Computed values

Q: What does r²SCAN give for ordered Cs<sub>0.5</sub>K<sub>0.5</sub>Ga<sub>0.5</sub>In<sub>0.5</sub>Cl<sub>3</sub> (R3, no. 146)?
A: The lowest ω<sub>opt</sub>(Γ) (< 0 if imaginary) is 40.15 cm-1, the direction-averaged optical dielectric constant is 3.534 and the mean long-wavelength refractive index is 1.880.

Task: estimate the PBEsol result for AuIn2 (I4/mcm).
Answer: theoretical energy gap 0.00 eV
As measured, AuIn2 (Fm-3m) has a band gap of 0 eV (a metal, no gap).

Task: estimate the GW (G0W0 from LDA) result for CsH<sub>2</sub>I (Pmmn, no. 59).
Answer: theoretical E<sub>g</sub> (direct) 6.612 eV

Task: estimate the optB88-vdW result for S<sub>3</sub>Se<sub>3</sub>Ti<sub>2</sub>Zr (P3m1, no. 156).
Answer: ΔE<sub>f</sub> -1.44 eV per atom

Q: What does optB86b-vdW give for MgPd<sub>5</sub>Te (P4/mmm, no. 123)?
A: The mean atomic volume is 17.0 Å3/atom.

Q: What does RPA@PBEsol give for HfRh2Al (Fm-3m) (remark: doubtful: it includes the strain energy of another functional's geometry)?
A: The ΔE<sub>f</sub> is -1.02 eV per atom.

Task: estimate the r²SCAN result for SrPbHf2O6 (Imm2) (+1% uniaxial strain along [001]).
Answer: strain energy per atom 0.984 meV/atom and stress along the uniaxial loading direction (positive for tension) 2.276 GPa

Q: What does PBEsol give for As<sub>4</sub>BeGe<sub>2</sub>Zn (I-4, no. 82)?
A: The ΔE<sub>f</sub> is -0.14 eV per atom.

Q: What does LAK give for Ag (Fm-3m) (+3% biaxial strain in the (111) plane)?
A: The mean atomic volume is 20.0 Å3/atom.
Experiment gives unstrained Ag (Fm-3m) a volume of 17.05 Å³/atom (293 K, diffraction).

Task: estimate the r2SCAN+rVV10 result for t-selenium ((0001) in-plane biaxial strain of +4.5%).
Answer: theoretical E<sub>g</sub> (direct) 1.613 eV
Experiment gives unstrained Se (P3221) a smallest direct gap of 1.95 eV (at an unstated temperature).

Q: What does r²SCAN give for BaEu<sub>4</sub>Sc (P4/mmm, no. 123)?
A: The mean atomic volume is 43.2 Å3/atom.

Task: estimate the PBEsol+DMFT result for CaRuIrSi2 (I-4m2).
Answer: long-time d-shell moment in the paramagnet (maximum over sites) 0.050 μ_B, maximum instantaneous local moment of a d shell 1.385 μ_B and mass enhancement factor 1.047